Simulation summary

Cd2SSe [I4_1/amd], (001) biaxial strain, ε = -1.5% by HSE → calculated smallest direct gap 1.553 eV, energy relative to the unstrained cell 4.309 meV/atom, mean in-plane stress, positive in tension -2.206 GPa
AuGaS2 [I-42d] by rSCAN → hole mass (harmonic mean over directions) 0.195 m_e
YTl2BiSe3S [Pm] by SevenNet-0 (machine-learned potential) → shear modulus (Hill average) 14.51 GPa, Young's modulus (Hill average) 38.18 GPa, highest zone-centre vibration of the computed cell 201.9 cm⁻¹, energy of mixing from YTl2BiS4 and YTl2BiSe4 in the P2/m structure -3.345 meV/atom, Poisson's ratio (Hill average) 0.316, longitudinal speed of sound in a polycrystal 2.803 km/s
CdI2-type SiS2 by r2SCAN+D3(BJ) → volume 18.1 Å³ per atom [measured: SiS2 (I-42d): volume 21.34 Å³/atom (diffraction)]
Mg2Cd3Te5 [R3m], (10-10) biaxial strain, ε = -3% by PET-OMat-S+D3(BJ) (machine-learned potential) → energy relative to the unstrained cell 10.11 meV/atom, mean in-plane stress, positive in tension -1.612 GPa
SrO [P6_3/mmc] by PET-OMat-S (machine-learned potential) → volume 20.8 Å³ per atom [measured: SrO (Fm-3m): volume 17.18 Å³/atom (diffraction)]
BaYLi2 [P4/mmm] by r²SCAN → lattice constant a 4.016 Å, lattice constant c 8.248 Å, density 2.997 g/cm³, mean distance to the nearest neighbour 3.416 Å, mean distance from Li to its 5 nearest neighbours 3.329 Å
chalcopyrite MgSiP2, +3% strain applied along the [100] axis by GGA-PBEsol → energy relative to the unstrained cell 4.056 meV/atom, uniaxial stress, positive in tension 2.163 GPa
La6MoS12 [R-3] by M06-SX → calculated smallest direct gap 1.403 eV
AuGaSe2 [R-3m] by GGA-PBEsol → volume 23.3 Å³ per atom
Li2PdIn [F-43m] by GGA-PBEsol → bulk modulus 68 GPa
Ag2In2S3Se [C2] by PET-MAD-S 1.6 (machine-learned potential) (remark: without LO-TO splitting) → top optical phonon 308 cm⁻¹